First-principles data

compound & symmetry & case & method & average volume per atom [A^3/atom] & observed \\
\hline
Ba3V2O8 & R-3m & -1.5% biaxial strain in the (0001) plane & GGA-PBEsol & 15.2 & unstrained Ba3V2O8 (R-3m): volume = 15.88 Å³/atom (diffraction) \\
tetragonal titanium tantalum niobium germanide (Ti$_2$TaNbGe$_2$) & P-4m2 & - & HSE & 16.9 & - \\
orthorhombic sodium copper selenide (NaCuSe) & Cmcm & at 8 GPa & r²SCAN+D3(BJ)-ATM & 17.5 & NaCuSe (P4/nmm) at ambient pressure: volume = 19.11 Å³/atom (diffraction) \\
orthorhombic PdSbAs & Pmn2$_1$ & +1.6% biaxial strain in the (001) plane & r²SCAN-L & 22.2 & - \\
orthorhombic GeSi$_3$ & Cmcm & - & LDA & 20.3 & - \\
Au2SiS3 & Cc & - & GGA-PBEsol & 20.8 & - \\
In2GaAlP4 & I-4 & - & r²SCAN+SOC & 22.9 & - \\
Y3Cu2Ag & P4/mmm & - & HSE & 22.3 & - \\
trigonal cadmium mercury zinc selenide (CdHgZn$_4$Se$_6$) & P3m1 & - & Stillinger-Weber (force field) & 24.4 & - \\
rhombohedral intermetallic SrMgAgZn & R3m & - & WC & 24.9 & - \\
SrCu2Al3 & P6/mmm & - & MS-B86bl & 18.2 & - \\
orthorhombic scandium aluminum nitride (Sc$_2$AlN$_3$) & Pmmm & - & r²SCAN & 10.5 & - \\
TiTa2C3 & C2/m & - & optB88-vdW & 10.8 & - \\
cubic copper silicide (Cu$_2$Si) & Fm-3m & - & HSE & 14.1 & - \\
orthorhombic Zn$_3$MgSe$_3$Te & Amm2 & - & GGA-PBEsol & 24.7 & - \\
monoclinic AlB$_3$Sb$_3$As & Pm & - & GGA-PBEsol & 19.1 & - \\
trigonal intermetallic Ba$_2$SrZn$_2$ & P-3m1 & - & AM05 & 36.9 & - \\
rhombohedral titanium vanadium molybdenum carbide (Ti$_2$VMoC$_4$) & R3m & - & r²SCAN & 9.9 & - \\
hexagonal calcium rhodium indium germanide (CaRh$_3$InGe) & P-6m2 & - & GGA-PBEsol & 18.2 & - \\
Co2FeAl & Fm-3m & -3% biaxial strain in the (001) plane & LDA & 10.6 & - \\
tetragonal intermetallic Ca$_2$AgY & P4mm & - & r²SCAN & 32.3 & - \\
tetragonal indium gallium phosphide (In$_4$GaP$_5$) & I-4 & -3% uniaxial strain along [100] & MACE-MPA-0 (machine-learned potential) & 25.3 & - \\
orthorhombic AgBaAsO$_4$ & Cmcm & - & GGA-PBEsol & 16.5 & - \\
hexagonal Ti$_6$SeO$_5$ & P-62m & - & HSE & 10.7 & - \\
β-BeO & - & +1% uniaxial strain along [001] & r²SCAN-L & 7.2 & unstrained BeO (P42/mnm): volume = 6.97 Å³/atom (diffraction) \\
beta-MoSi2 & P6222 & -1.2% biaxial strain in the (10-10) plane & HSE & 12.9 & unstrained MoSi2 (I4/mmm): volume = 13.42 Å³/atom (diffraction) \\
AgHg2GaS4 & I-42m & - & LDA & 22.6 & - \\
tetragonal intermetallic NbMo$_2$ & P4/nmm & - & GGA-PBEsol & 16.0 & - \\
orthorhombic Al$_2$NP & Pmn2$_1$ & at 6 GPa & MS-B86bl & 14.2 & - \\
In2Al3As4Sb & Cm & - & MACE-MPA-0 (machine-learned potential) & 26.7 & - \\
trigonal strontium magnesium oxide (SrMgO$_2$) & P3$_1$21 & - & rigid-ion Morse (force field) & 15.8 & - \\
tetragonal gold tantalum fluoride (AuTaF$_6$) & P4$_2$/mcm & - & SevenNet-0 (machine-learned potential) & 15.4 & - \\